Simulation summary

DD-r2SCANH predicts that BaV2O6 (space group C2/m) has a theoretical maximum bandgap in the neighbourhood of the Fermi energy of 5.892 eV and a theoretical HOMO-LUMO energy gap ΔE_HL of 5.892 eV.
DD-RSH-CAM gives Sc substituting for Ga in wurtzite GaP (space group P63mc) (1 in 18) a theoretical maximum bandgap in the neighbourhood of the Fermi energy of 2.318 eV and a theoretical HOMO-LUMO energy gap ΔE_HL of 2.318 eV. Experimentally, GaP (P63mc) has a band gap of 2.19 eV (nanostructure, film, 10 K, photoluminescence excitation).
r2SCAN+D4 gives a neutral Cs vacancy (14-fold site) in Cs5CuBi2 (space group R-3m) (32-atom cell) a theoretical maximum bandgap in the neighbourhood of the Fermi energy of 0.883 eV and a theoretical HOMO-LUMO energy gap ΔE_HL of 0.000 eV.
HSEsol predicts that a neutral gallium vacancy defect (next to 2 As and 2 P) in Al2Ga2PAs3 (space group Pmm2) (supercell of 32 atoms) has a theoretical maximum bandgap in the neighbourhood of the Fermi energy of 1.105 eV, a theoretical HOMO-LUMO energy gap ΔE_HL of 0.000 eV and a largest atomic spin magnetic moment of 0.229 μB.